DFT results

eitelite Na2MgC2O6
functional: optB88-vdW
volume: 10.6 Å³/atom
measured: volume 10.52 Å³/atom (diffraction)

rhombohedral BaBiAsB2O7 in R3, no. 146
functional: MACE-MPA-0+D3(BJ) (machine-learned potential)
volume: 13.8 Å³/atom

hexagonal V4C2PS in P-6m2, no. 187
functional: r2SCAN+SOC
volume: 11.1 Å³/atom

monoclinic ScInS3 in P2_1/m, no. 11
functional: optB88-vdW
volume: 24.5 Å³/atom

tetragonal Au3GaBi2 in I4/mmm, no. 139
functional: optB88-vdW
volume: 25.2 Å³/atom

cubic K2TiRuF6 in Fm-3m, no. 225
functional: r2SCAN meta-GGA
remark: doubtful
volume: 15.7 Å³/atom

InGa2BSb3P in Cm, +2% biaxial strain in the (010) plane
functional: CAM-B3LYP
remark: doubtful: the cell isn't fully relaxed
volume: 26.0 Å³/atom

HfRh4Zn2Si in P4/mmm
functional: r2SCAN meta-GGA
volume: 13.9 Å³/atom

3C-BaOsO3, at 4 GPa
functional: BEEF-vdW
volume: 13.2 Å³/atom

monoclinic trizirconium tetranitride in C2/m, no. 12
functional: DFT (PBEsol)
remark: doubtful: two programs disagree under PBEsol
volume: 13.3 Å³/atom
measured: Zr3N4 (I-43d): volume 10.94 Å³/atom (diffraction)

cubic LaZr3N4 in Pm-3m, no. 221
functional: PET-OMAD-S (machine-learned potential)
volume: 13.3 Å³/atom

VMo3Ru4 in P-6m2
functional: HSE06 hybrid DFT
remark: doubtful
volume: 14.1 Å³/atom

cubic elemental silicon in Ia-3, no. 206, ε_[111] = +2.4%, uniaxial
functional: DFT (PBEsol)
volume: 18.2 Å³/atom
measured: unstrained Si (Ia-3): volume 18.26 Å³/atom (diffraction)

trigonal Sr3Ti2SnO9 in P-3m1, no. 164, ε_[11-20] = -2.4%, uniaxial
functional: r2SCAN+rVV10
volume: 12.2 Å³/atom

cubic NiIn2 in Fm-3m, no. 225
functional: r2SCAN-L
volume: 19.9 Å³/atom

Ca3Se2Te in P-3m1
functional: HSE06 hybrid DFT
volume: 28.2 Å³/atom

Y4AuZn in P4/mmm
functional: r2SCAN+D3(BJ)+SOC
volume: 26.3 Å³/atom

rhombohedral ordered Ge0.375Si0.625 in R3m, no. 160, ε_[0001] = +0.8%, uniaxial
functional: Tersoff (force field)
volume: 21.1 Å³/atom

tetragonal LaNi2Ge2 in I4/mmm, no. 139
functional: PET-OMAD-S (machine-learned potential)
volume: 16.9 Å³/atom

orthorhombic Mo4IrPt3 in Amm2, no. 38
functional: r2SCAN+SOC
volume: 15.0 Å³/atom

trigonal Mg2Y2LuIn in P-3m1, no. 164, biaxial ε∥ = +1.5%, (0001) plane
functional: rev-vdW-DF2
volume: 26.8 Å³/atom

rhombohedral tetraarsenic triselenide in R-3m, no. 166, at 6 GPa
functional: vdW-DF-cx
volume: 20.3 Å³/atom

tetragonal Hg2SnSiSb4 in I-4, no. 82
functional: HSE06 hybrid DFT
volume: 32.4 Å³/atom

tetragonal Pb2CGe in I-42d, no. 122
functional: r2SCAN meta-GGA
volume: 24.6 Å³/atom